BiScO3 (R3m), at 5 GPa by GGA-PBEsol → enthalpy with the R3c phase taken as zero 64.74 meV/atom
δ-MoN (P6_3mc, hexagonal), uniaxial [0001] strain of +3.6% by GGA-PBEsol → volume per atom 10.0 Å^3/atom [experimental value: unstrained MoN (P63mc): volume = 10.01 Å³/atom (diffraction)]
WAsF (P-6m2, hexagonal), at the lattice parameters of WPF by LDA (VWN) → DOS near E_F (about ±0.2 eV) 0.854 states/eV per atom
bcc Ta, at 4 gigapascals by r²SCAN → theoretical band-gap energy 0.00 eV [experimental value: Ta (Im-3m) at ambient pressure: band gap = 0 eV (a metal, no gap)]
fluorite CdF2 (Fm-3m) by vdW-DF-C09 → reciprocal of the direction-averaged inverse hole effective mass 2.708 m₀
LaBiSc2O6 (P4/mmm) by SevenNet-0 (machine-learned potential) → formation energy per atom -2.72 eV atom⁻¹
ordered NbW0.5Mo0.5Se4 (Pmm2, orthorhombic), uniaxial [001] strain of -1.5% by GFN1-xTB (tight binding) → DOS near E_F (about ±0.4 eV) 0.564 states/eV per atom, strain energy 1.677 meV/atom, stress along the uniaxial loading direction (positive for tension) -1.759 GPa
CrTiCN (Cm, monoclinic), biaxially strained by +2.4% in the (001) plane by GGA-PBEsol → net magnetic moment μ 0.00 μ_B/atom
LuSH (P4/nmm), on the lattice of LaSH by GGA-PBE → reciprocal of the direction-averaged inverse hole effective mass 0.609 m₀
AgIn2 (R3m), at 2 GPa by GGA-PBE → lattice constant a 3.360 Å, length of lattice vector c 21.00 Å, density ρ 8.190 g cm⁻³, mean distance to the closest neighbouring atom 2.947 Å, shortest In–X distance (X in the first shell) 2.945 Å, distance from In to its farthest first-shell neighbor 3.360 Å
Zn2NiO3 (P-3m1), -3% biaxial strain in the (0001) plane, other dimensions held by GGA-PBE → theoretical band-gap energy 0.81 eV
ordered InP0.4As0.6 (Imm2, orthorhombic) by PET-MAD-S 1.6 (machine-learned potential) → shear modulus (VRH average) 26.27 GPa, VRH-averaged elastic modulus E 68.64 GPa, VRH Poisson's ratio 0.306, Vickers hardness (empirical model) 3.967 GPa, polycrystalline P-wave velocity 4.240 km s⁻¹, aggregate shear-wave velocity V_S 2.240 km s⁻¹
ZrNbF6 (Fm-3m, cubic), biaxially strained by +1% in the (111) plane by GGA-PBE → theoretical band-gap energy 0.00 eV
MgCdGa4O8 (F-43m) by HSE06@PBE → theoretical band-gap energy 3.88 eV
In2GaAs3 (Imm2, orthorhombic), biaxially strained by +1% in the (001) plane by GGA-PBE → strain energy 1.147 meV/atom, average in-plane stress (tensile positive) 0.738 GPa
Ba3Mg2Hf3Sb10 (Amm2, orthorhombic) by AM05 (remark: doubtful: it includes the strain energy of another functional's geometry) → formation energy per atom -0.41 eV atom⁻¹